LAK gives cubic HfO₂ a shear modulus (Hill average) of 119.3 GPa, a Young's modulus (Hill average) of 311.5 GPa, an elastic constant C11 of 604.9 GPa, an elastic constant C12 of 97.99 GPa and an elastic constant C44 of 68.16 GPa. Measurements on HfO2 (P21/c) find a shear modulus of 109.2 GPa (powder, sonic resonance at room temperature) and a Young's modulus of 283.6 GPa (powder, sonic resonance at room temperature).
PBEsol predicts that BiAlO₃ [R3m, #160] (+3% biaxial strain in the (0001) plane) has an electron effective mass of 0.34 electron masses.
PBEsol gives Ba₃Lu₂S₆ [I4/mmm, #139] a hole mass (harmonic mean over directions) of 0.620 m_e.
PBE predicts that ordered Mg₀.₅Cd₀.₅C₆ [P6/mmm, #191] (at 15 GPa) has a density of states within about 0.4 eV of the Fermi level of 0.169 states/eV per atom.
PET-OMat-S (machine-learned potential) gives Au₃Cu₃Sb₂ [Pmm2, #25] a formation energy of 0.1 eV per atom.
PET-OMat-S+D3(BJ) (machine-learned potential) predicts that In₃P₂As [P3m1, #156] (+0.75% biaxial strain in the (0001) plane) (remark: without LO-TO splitting) has a highest zone-center phonon of 318 cm⁻¹.
PBE gives Ir a density of states within about 0.2 eV of the Fermi level of 0.939 states/eV per atom, a mean Fermi velocity of 7.757 10⁵ m/s, a shear modulus (Hill average) of 223.4 GPa, a Young's modulus (Hill average) of 552.6 GPa, an elastic constant C11 of 587.0 GPa and an elastic constant C12 of 231.6 GPa. In the lab, Ir (Fm-3m) shows a shear modulus of 210 GPa (fcc), a Young's modulus of 517 GPa (fcc, 293 K, static), a C11 of 600 GPa (fcc, 298 K, adiabatic) and a C12 of 242 GPa (fcc, 298 K).
MACE-MPA-0 (machine-learned potential) predicts that AuAl₂Bi₂ [C2/c, #15] (-0.5% uniaxial strain along [001]) has a volume of 24 Å³ per atom.